[r²SCAN] ZnIn4As4S (R3m): atomic volume = 26.9 Å³/atom
[r²SCAN] K3BiSe4 (C2/m), on the lattice of Ag3BiSe4: computed band gap = 0.00 eV
[r²SCAN] Ti3MgC (Pm-3m): VRH Poisson's ratio = 0.198, longitudinal wave speed c_L in a polycrystal = 8.484 km s⁻¹, shear sound speed (polycrystalline) = 5.207 km s⁻¹, θ_D from the mean sound velocity = 688.4 K
[GGA-PBEsol] Cd3SnS3Se (R3m), on the lattice of Pb3SnS3Se: mean nearest-neighbour distance = 2.637 Å, mean Cd-site bond distance (CN = 6) = 2.985 Å
[SevenNet-l3i5 (machine-learned potential)] YGa4ScN6 (P3m1): E_f = -0.77 eV/atom
[LDA] PbSnSSe (Pmm2): lowest ω_opt(Γ) (< 0 if imaginary) = 35.36 cm^-1
[r2SCANh] InS (Pnnm), -1.2% biaxial strain in the (100) plane (remark: doubtful: the result may owe much to the strain of another method's geometry): computed direct gap E_g,dir = 2.747 eV [measured: unstrained InS (Pnnm): smallest direct gap 2.45 eV (single crystal, 290 K, electroreflectance)]
[HISS] Zr4PdAg (P4/mmm): atomic volume = 20.8 Å³/atom